Computed values

Calculations on the band of the symmetric Hf-O stretch of OH bonded to two Hf (mixed with the bend of OH bonded to two Hf; one mode per cell) at the reacting site after the step OH* + MeSO3H → O3SMe* + H2O on hydroxylated monoclinic HfO2(-111), with 2.3 terminal OH and 2.3 bridging OH per nm² (1.3 nm² cell) with DFT (PBEsol) (remark: not checked against measurements; the product may have lower forms; less sure, as it couples to atoms that were held) yield an I_IR per cell (E ⊥ surface) of 8.8 km/mol.

With rev-vdW-DF2//r²SCAN+rVV10, we obtain for the ligand transfer F* + TiCl4 → Cl* + TiFCl3, which hands Cl to a top Y atom (originally bonded to 8 F) on (010) YF3 surface (cell area 1.66 nm²) (remark: r2SCAN+rVV10 missed its lab check on barriers; a higher saddle may lie on the way; a lower path may exist; a more strongly bound state lies off this path; the saddle may be that of another motion) a largest cumulative energy rise from any state to a later one on the reaction and desorption pathway of 0.77 eV.

Calculations on the reaction GaCl3(g) + H* → GaCl2* + HCl(g) (exchange with a surface group; the two bonds swap partners) at a surface Ge atom on H-passivated Ge(111) (surface supercell of 1.25 nm²) with transition-state theory on ωB97M-V//r²SCAN+rVV10 (remark: not checked against measurements) yield a log10 r (r in s⁻¹ per free site), from the gas phase at 1 Torr and 300 °C of -5.0, a log10 r (r in s⁻¹ per free site), from the gas phase at 1 Torr and 400 °C of -3.9, a log10 r (r in s⁻¹ per free site), from the gas phase at 1 Torr and 500 °C of -3.1, a log k (base 10, s⁻¹) referenced to the adsorbed state, T = 300 °C of 0.9, a log k (base 10, s⁻¹) referenced to the adsorbed state, T = 400 °C of 2.7 and a log k (base 10, s⁻¹) referenced to the adsorbed state, T = 500 °C of 4.0.

Calculations on PtCoO2 in R-3m, rhombohedral (delafossite structure) with RPBE yield a lattice parameter along the a axis of 2.881 angstrom and a lattice constant c of 18.020 angstrom. Measurements on it find a = 2.823, c = 17.808 Å (delafossite, hexagonal setting, powder XRD).

With TASK on r²SCAN geometries, we obtain for AlSb (F-43m) with Cd on 3.12% of the Al sites (5.4×10²⁰ cm⁻³) (periodic array of neutral dopants, at the undoped r2SCAN+rVV10 lattice, no spin-orbit coupling) (remark: the same calculation in HSE06 missed its lab check) a conductivity effective mass of the undoped host with the same number of holes in the rigid-band model of 0.409 m0 and a ħω_p (unscreened, undoped host in the RBA, equal hole density) of 1.34 eV.

Calculations on (100) cleavage through a layer of interstitial H in Cu in Fm-3m, cubic (H areal density 3.92 nm⁻², i.e. 1 per 4 in-plane primitive cells, uncharged cell, interlayer spacing 1.79 Å at the cut) with r²SCAN+rVV10 on r²SCAN geometries (remark: not checked against measurements) yield a relaxed cleavage energy (sum over both faces) of 3.64 J m⁻².

With PBEsol on HSE06 geometries, we obtain for a substitutional S impurity at the C site paired with a substitutional vanadium impurity at the Si site in 4H-SiC in P63mc, hexagonal (4H polytype, charge +2, spin 1/2, on the quasi-cubic site of C and the quasi-cubic site of Si, about Cs symmetry, nucleus: S with 3 Si at 2.19 to 2.20 Å and 1 V at 2.38 Å, part of the defect, 2.38 Å from the atom with the most spin) a ³³S nuclear quadrupole coupling constant of 3.65 MHz and a spin-up minus spin-down electron count in the atom's Voronoi cell of 0.013 electrons.

With r²SCAN-D4//ωB97X-D3(BJ), we obtain for the gas-phase protolysis Al(CH3CH(CH3)O)(CH3)(NH2) + NH3 → Al(CH3CH(CH3)O)(NH2)2 + CH4 (remark: the same calculation in ωB97M-V missed its lab check on activation energies) a ΔH‡ (298 K, singlet path, vs. separated reactants) of 18.5 kJ mol⁻¹.

Calculations on the etch step (*Si)2(*SiF)SiF + Cl2(g) → (*Si)2SiClF + *SiClF (Cl2 breaking the Si-Si dimer bond) on Si(100)-(2×1):F with one F per dimer atom (in-plane cell area of 1.18 nm²) with r²SCAN+rVV10 (remark: this method missed its lab check on barriers; a lower path may exist; for an etchant aimed at that atom, though a free one may go elsewhere) yield an E_a (from the adsorbed state) of 0.34 eV, an energy of the transition state with respect to the infinitely separated reactants of 0.11 eV and an overall E_a (max. rise from any state to a later state) of 0.34 eV.

With RPBE//rev-vdW-DF2, we obtain for C adatom layer on the (100) face of rhodium (A = 1.16 nm²) an integral formation energy per adsorbate at 0.9 nm⁻², CH4(g)/H2(g) references of 1.02 eV, an integral formation energy per adsorbate at 3.4 nm⁻², CH4(g)/H2(g) references of 1.09 eV, an integral formation energy per adsorbate at 5.2 nm⁻², CH4(g)/H2(g) references of 1.22 eV, an integral formation energy per adsorbate at 6.9 nm⁻², CH4(g)/H2(g) references of 1.28 eV, an integral formation energy per adsorbate at 8.6 nm⁻², CH4(g)/H2(g) references of 1.46 eV and an integral formation energy per adsorbate at 10.3 nm⁻², CH4(g)/H2(g) references of 1.56 eV.

With RPBE ΔSCF on r²SCAN+rVV10 geometries, we obtain for a surface Mo atom (bonded to 10 Mo, and to 2 C of the adsorbate; 0.2 Å above the adsorbate-free surface's top heavy atom) beside intact adsorbed HfCp(NMe2)3 on bare Mo(110) surface (surface concentration Γ = 0.89 nm⁻²) (remark: its lab check passed, but had no case like this; partly dissociated, with a bond stretched by over 18%) a Mo 3d5/2 core-level binding energy relative to E_F (calibrated against one experimental peak) of 227.95 eV and a ΔBE(Mo 3d5/2) vs. the substrate peak of 0.05 eV.

Calculations on B on Ga's site next to a vacancy of Ga in zinc-blende GaAs in F-43m (charge -2, spin 1/2, about Cs symmetry, nucleus: Ga with 4 As at 2.45 to 2.49 Å, 5.76 Å from the atom with the most spin) with DD-PBE0 on HSE06 geometries (remark: the isotropic part lacks core polarization) yield a ⁶⁹Ga isotropic hyperfine coupling of 33.1 MHz and an axial hyperfine coupling constant b of ⁶⁹Ga (with A∥ = a + 2b) of 5.23 MHz.

With hybrid DFT (HSE06), we obtain for the Li_Ga–Ti_Ga complex in beta-Ga2O3 (lowest-energy structure taken separately for each charge) (remark: not checked against measurements) a ΔV_rel (q = +1, E_F = E_V) of 4.7 Å^3 and a V_rel (q = +1, E_F = CBM) of 12.1 Å^3.

Calculations on the N_i–V_Ni complex in Al3Ni in Pnma, orthorhombic with RPBE + defect scattering theory (remark: not checked against measurements) yield a direction-averaged residual resistivity per atomic percent in the dilute limit of 41.0 μΩ cm per at.%.

Calculations on a Si monovacancy near the interface between Si2N2O and Si(001) (7.8 Å into Si from interface 1, 4-fold Si-coordinated site) with TASK (remark: one site in one model; one charge is only metastable; a nearby site is lower; a lower state of another sort isn't counted; the same calculation in HSE06 missed its lab check) yield a defect level (+2/+1) above E_V of silicon of -0.37 eV and a defect level (+1/0) above E_V of silicon of -0.25 eV.

With hybrid DFT (HSE06), we obtain for polar o-ZrO2 co-doped on the cation sublattice with Y (6.25%) and V (6.25%) (no applied stress, random alloy modelled by one Zr28Y2V2O64 SQS, single-domain, axis convention: 1 the longest axis, 3 parallel to P on the fluorite-referenced branch) (remark: not checked against measurements; the polar phase is strongly distorted; functionals disagree widely) a piezoelectric tensor component e33 of -0.67 C/m².

Calculations on the Si(OH)2F-OSiH3 cluster model of SiO2 at the second transition state of Si–O cleavage by F⁻(aq) (2 further explicit waters, etchant at 1 mol/L, associative path; at this point: Si-O breaks) with B3LYP-D4/C-PCM yield an interatomic distance r(Si-O) for the bond to the departing group of 2.539 angstrom and an imaginary frequency magnitude of 130 1/cm.

Calculations on an O atom (bonded to 3 In and 1 Ga; 3.25 Å from the defect) at an O vacancy holding one H (charge -1; as H on metal; the missing O was bonded to 1 In and 2 Ga; nearest metals Ga at 1.8 Å, Ga at 2.0 Å, In at 2.4 Å, Ga at 2.8 Å and In at 3.1 Å) in amorphous In-Ga oxide (In:Ga = 2:1) with LAK on r²SCAN geometries (remark: such values missed their lab check; a learned potential made the glass; it may ionize in a larger cell; metals trap two of the electrons, and in HSE06 such forms are almost never as stable as charge +1; the sign means little, as η is near 1) yield a ¹⁷O NMR quadrupolar coupling parameter C_Q of 1.55 MHz.

Calculations on the H3O⁺-promoted hydrolysis of the Si–N bond of the Si3N4 model cluster SiF3-NHSi(NH2)3 in water (explicit solvation by 3 further H2O, 1 mol dm⁻³ etchant, by an associative mechanism) with r²SCAN-D4/SMD//B3LYP-D4 (remark: this method missed its lab check) yield a ΔG(isolated reactants → Si–N cleavage TS4) at 25 °C of -31.5 kJ mol⁻¹ and a ΔG_PC relative to isolated reactants (T = 25 °C) of -70.9 kJ mol⁻¹.

Calculations on the point defect Ir_Al in corundum (Al2O3) (charge -3, spin 1/2, about C1 symmetry, nucleus: O with 3 Al at 1.80 to 1.87 Å and 1 Ir at 2.25 Å, 2.25 Å from the atom with the most spin) with PBEsol on HSE06 geometries (remark: this charge is never the stable one; the sign means little, as η is near 1) yield a quadrupolar coupling constant χ of oxygen-17 of 1.40 MHz.

Calculations on the reaction GaCl3(g) → GaCl2* + Cl* (dissociative adsorption; GaCl2 goes to the In atom and Cl to the N atom) at two top atoms that face each other across a trough (bare In and bare N) on unpassivated clean InN(10-10) surface (surface supercell of 1.61 nm²) with RPBE//r²SCAN+rVV10 (remark: not checked against measurements; a carrier lies partly on the slab's underside) yield an adsorption energy before reaction (negative if bound) of -2.13 eV and a reaction energy ΔE, separated reactants → product of -0.21 eV.

Calculations on the reaction Si2Cl6* → 2 SiCl3* on Ni/Si-terminated NiSi(111) precovered with 1.9 (EtCp) per nm² (1.54 nm² cell) with rev-vdW-DF2 (remark: this method missed its lab check on clean surfaces' barriers; a lower path, on which other bonds change too, may exist; no saddle, and the path may rise further) yield a ΔE_max of the proposed path vs. adsorbed reactant of 1.15 eV and an apparent barrier along the proposed path, referenced to the gas-phase reactant of 0.54 eV.

Calculations on an N vacancy close to the SiO2/GaN interface for the two polar orientations of GaN (0.7 Å into the GaN from interface 2, the N face, (000-1), of GaN against SiO2, at a site bonded to 3 Ga + 1 Si, Fermi level at the VBM of GaN, against N2 molecules) with hybrid DFT (HSE06) (remark: one site in one model; the defect moves or rebonds away from this site; includes a wider rearrangement of the stack; not checked against measurements) yield a formation energy (q = +3) of -2.55 eV.

Calculations on the gas-phase protolysis TiCp(OH)Cl2 + H2O → TiCp(OH)2Cl + HCl with ωB97M-V//ωB97X-D3(BJ) (remark: this method missed its lab check on transition metals' reaction enthalpies) yield a ΔH_r(T = 298 K) of 29.1 kJ mol⁻¹, a Gibbs free energy of reaction at 100 °C and 1 bar of 30.3 kJ mol⁻¹, a Gibbs free energy of reaction at 200 °C and 1 bar of 30.3 kJ mol⁻¹, a Gibbs free energy of reaction at 300 °C and 1 bar of 30.1 kJ mol⁻¹ and a Gibbs free energy of reaction at 400 °C and 1 bar of 29.8 kJ mol⁻¹.

With ωB97M-V//ωB97X-D3(BJ), we obtain for the gas-phase dissociation Te(NH2)(NHtBu)⁺ → Te(NH2) + NHtBu⁺ (rearranged) (remark: not checked against measurements; the ion is at best metastable) a dissociation energy at 0 K of -0.22 eV.

Calculations on the abstraction reaction SiH(CH3)3 + F → Si(CH3)3 + HF in the gas phase with PBE0-D3(BJ)//ωB97X-D3(BJ) yield a ΔH_r(T = 298 K) of -174.0 kJ mol⁻¹.

Calculations on a Ga atom (bonded to 4 O; 3.49 Å from the defect) at an O vacancy (charge +2; the missing O was bonded to 1 Ga and 3 Zn; nearest metals Zn at 2.3 Å, Zn at 2.5 Å, Zn at 2.6 Å, Ga at 2.8 Å and Zn at 3.2 Å) in amorphous In-Ga-Zn oxide (In:Ga:Zn = 1:3:6) with HSE06 on r²SCAN geometries (remark: such values missed their lab check; a learned potential made the glass; includes a lasting rearrangement of the glass) yield a ⁷¹Ga QCC (C_Q) of 20.4 MHz.

With optB88-vdW on rev-vdW-DF2 geometries, we obtain for an ordered monolayer of the sulfonic acid C18H38O3S (R-SO3H → RSO3* + H*, R = octadecyl, H* on a surface anion) on bare ZnO(10-10) in the wurtzite structure (surface density 2.98 molecules per nm², 1 in each cell) (remark: not checked against measurements) an energy of reaction per attached molecule starting from the unfunctionalised substrate and the gas (negative if downhill) of -4.84 eV.

With optB88-vdW on rev-vdW-DF2 geometries, we obtain for an ordered monolayer of the sulfonic acid C8H18O3S (R-SO3H → RSO3* + H*, R = octyl, H* on a surface anion) on clean rutile TiO2 (110) surface (surface density 2.61 molecules per nm², 1 in each cell) (remark: this kind of calculation missed its lab check; sensitive to the slab's thickness; such changes were mostly too negative) a work function change upon coating (vacuum level shift, no band bending) of -1.09 eV.

Calculations on the surface reaction AlH(CH3)2(a) → AlH(CH3)(a) + CH3(a) on Al-terminated Al3Ta(110) with Cl preadsorbed at 8.6 atoms nm⁻² (A = 1.4 nm²) with rev-vdW-DF2 (remark: this method puts whole depositions too far uphill; the surface itself rearranges; the layer rearranges into a lower form than its reference; an adsorbed state may be short-lived; the layer has a lower arrangement that the search missed; may include a further rebuilding of the surface) yield an energy change of the surface reaction, each species adsorbed on its own of 0.67 eV.

Calculations on a loss peak (mostly the scissor of SH2 bonded to Zn) in the infrared difference spectrum (after less before, reacting groups only, field normal to the surface, 20 cm-1 line width) of the step S-H* + HfCl4 → S-HfCl3* + HCl on zinc-blende ZnS(110), with one H2S for each top Zn, a third of them split into SH and H (1.2 nm² cell) with r²SCAN+rVV10 (remark: the product may have lower forms) yield a band position (harmonic approximation) of 1161 1/cm.

With transition-state theory on ωB97M-V//PBE0-D3(BJ), we obtain for the gas-phase reaction Rh(Me-amd)(CO)2 + NH3 → Rh(NH2)(CO)2 + HMe-amd (Me-amd: N,N'-dimethylacetamidinato) (remark: not checked against measurements; the saddle lies below the separated products; the reactants first form a complex; the barrier from the reactants' complex may be much higher) a log10(k′/s⁻¹), with k′ the pseudo-first-order rate constant at 100 Pa co-reactant and 400 °C of -1.2.